Calculated properties

At the HSE level, rhombohedral NaZn2ScO4 (R3m, rhombohedral) shows a theoretical minimum vertical gap between the valence and conduction bands of 3.52 eV, a theoretical density of 4.61 g/cm3 and an energy above the convex hull of competing phases of 10 meV per atom.

According to HSE, tetragonal CuGaSi2As4 (I-4, tetragonal) has a theoretical minimum vertical gap between the valence and conduction bands of 1.29 eV and a theoretical density of 4.80 g/cm3.

At the HSE level, BiAlF6 (Fm-3m) shows a theoretical minimum vertical gap between the valence and conduction bands of 7.37 eV.

According to PBE0, orthorhombic LiGeON (Pca21, orthorhombic) has a theoretical minimum vertical gap between the valence and conduction bands of 5.84 eV and a theoretical density of 4.18 g/cm3.

According to HSE, monoclinic TlAg5CdSe4 (Cm, monoclinic) has a theoretical minimum vertical gap between the valence and conduction bands of 0.87 eV.

According to HSE, Ag2CuTaTe4 (P-42m) has a theoretical minimum vertical gap between the valence and conduction bands of 2.23 eV.

When TeO2 (Pbca) is measured, the optical gap is 3.7 eV (optical absorption). According to HSE, beta-TeO2 has a theoretical minimum vertical gap between the valence and conduction bands of 3.42 eV.

According to HSE, monoclinic PbP2N4 (Cm, monoclinic) has a theoretical minimum vertical gap between the valence and conduction bands of 3.72 eV and a theoretical band gap including spin-orbit coupling of 3.11 eV.

Experimentally, SrS (Fm-3m) has a smallest direct gap of 4.83 eV (NaCl structure, 2 K, at X). According to HSE, B1 SrS has a theoretical minimum vertical gap between the valence and conduction bands of 3.99 eV.

At the HSE level, cubic Rb2NaTlF6 (Fm-3m, cubic) shows a theoretical minimum vertical gap between the valence and conduction bands of 5.69 eV.

In the lab, SrNbO2N (alloy, I4/mcm) shows a band gap of 1.9 eV (optical absorption edge). At the HSE level, orthorhombic SrNbO2N (Ima2, orthorhombic) shows a theoretical minimum vertical gap between the valence and conduction bands of 2.64 eV.

At the HSE level, monoclinic Ge4Te2SeS (Cm, monoclinic) shows a theoretical minimum vertical gap between the valence and conduction bands of 0.94 eV.

According to HSE, SrS2 (I4/mcm) has a theoretical minimum vertical gap between the valence and conduction bands of 3.02 eV.

According to HSE, orthorhombic LaScS3 (Pnma, orthorhombic) has a theoretical minimum vertical gap between the valence and conduction bands of 2.79 eV.

According to HSE, rhombohedral CaBiI2 (R-3m, rhombohedral) has a theoretical minimum vertical gap between the valence and conduction bands of 1.17 eV.

At the HSE level, PbCuAsO4 (P-1) shows a theoretical minimum vertical gap between the valence and conduction bands of 3.41 eV.

At the HSE level, AgTaOCl4 (C2/m) shows a theoretical minimum vertical gap between the valence and conduction bands of 3.33 eV.

At the r²SCAN level, orthorhombic SnBrF (Ama2, orthorhombic) shows a theoretical minimum vertical gap between the valence and conduction bands of 3.09 eV.

When Cs2NaInCl6 (Fm-3m) is measured, the optical gap is 4.9 eV (powder, UV-vis absorption). According to HSE, double perovskite Cs2NaInCl6 has a theoretical minimum vertical gap between the valence and conduction bands of 4.58 eV.

At the HSE level, Li2MoO4 (I-42m) shows a theoretical minimum vertical gap between the valence and conduction bands of 6.04 eV.

At the HSE level, trigonal Ba2CdI3Br3 (P31m, trigonal) shows a theoretical minimum vertical gap between the valence and conduction bands of 3.05 eV.

At the r2SCAN+U level, tetragonal LiVPO4 (P4122, tetragonal) shows a theoretical minimum vertical gap between the valence and conduction bands of 3.64 eV.

At the HSE level, tetragonal LiInSiTe4 (I-4, tetragonal) shows a theoretical minimum vertical gap between the valence and conduction bands of 2.21 eV.

According to HSE, beta-Li2TiO3 has a theoretical minimum vertical gap between the valence and conduction bands of 4.96 eV.

At the HSE level, orthorhombic RbHgScTe3 (Cmcm, orthorhombic) shows a theoretical minimum vertical gap between the valence and conduction bands of 1.47 eV.

According to HSE, orthorhombic AuI (Cmme, orthorhombic) has a theoretical minimum vertical gap between the valence and conduction bands of 2.73 eV.

According to PBE0, orthorhombic CsMoO2(AsO4) (Fddd, orthorhombic) has a theoretical minimum vertical gap between the valence and conduction bands of 5.06 eV and a theoretical density of 4.37 g/cm3.

At the HSE level, MgTlSb (Pnma) shows a theoretical minimum vertical gap between the valence and conduction bands of 0.93 eV.

At the HSE level, M'-ErTaO4 (remark: 4f levels left out) shows a theoretical minimum vertical gap between the valence and conduction bands of 6.31 eV.

According to HSE, monoclinic NaBO2 (P21/c, monoclinic) has a theoretical minimum vertical gap between the valence and conduction bands of 6.41 eV.

According to HSE, monoclinic CsAu(OH)2 (C2, monoclinic) has a theoretical minimum vertical gap between the valence and conduction bands of 4.74 eV and a theoretical band gap including spin-orbit coupling of 4.24 eV.

At the HSE level, orthorhombic LuHgSI (Pmmn, orthorhombic) shows a theoretical minimum vertical gap between the valence and conduction bands of 1.89 eV.